Calculated properties

compound & space group & case & method & remark & result & expt. \\
\hline
Co4FePt3 & I4/mmm & - & AM05 & - & magnetic moment 1.3 μB/atom & - \\
wurtzite ZnO & P63mc & - & GW (G₀W₀@PBE) & - & theoretical electronic band gap 1.7 eV & band gap = 3.37 eV (wurtzite, bulk) \\
trigonal ordered Sn₀.₅Ge₀.₅Se₂ & P3̄m1 & -1% (0001) biaxial strain & r²SCAN+D3(BJ) & - & cell volume per atom 24 Å³ per atom & - \\
2H-WSe2 & P63/mmc & -0.5% biaxial strain in the (0001) plane & DFT-LDA & without LO-TO splitting & highest-frequency Γ mode without LO–TO splitting 311 cm⁻¹ & unstrained WSe2 (P63/mmc): highest zone-centre phonon = 310 cm⁻¹ (resonant Raman scattering) \\
trigonal Sn₂GeS₃ & P3̄m1 & - & GGA-PBE & without LO-TO splitting & highest-frequency Γ mode without LO–TO splitting 233 cm⁻¹ & - \\
orthorhombic In₂Al₂PBi₃ & Pmm2 & - & PET-MAD-S 1.6 (machine-learned potential) & - & formation energy from the elements -0.1 eV/atom & - \\
Ge2SSe & - & sheet, +1% uniaxial strain along a shortest lattice vector & GGA-PBEsol & - & transverse in-plane strain ε_trans -0.785 % & - \\
cubic cesium titanium(IV) chloride (Cs₂TiCl₆) & Fm3̄m & - & r²SCAN & - & cell volume per atom 30 Å³ per atom & volume = 29.64 Å³/atom (diffraction) \\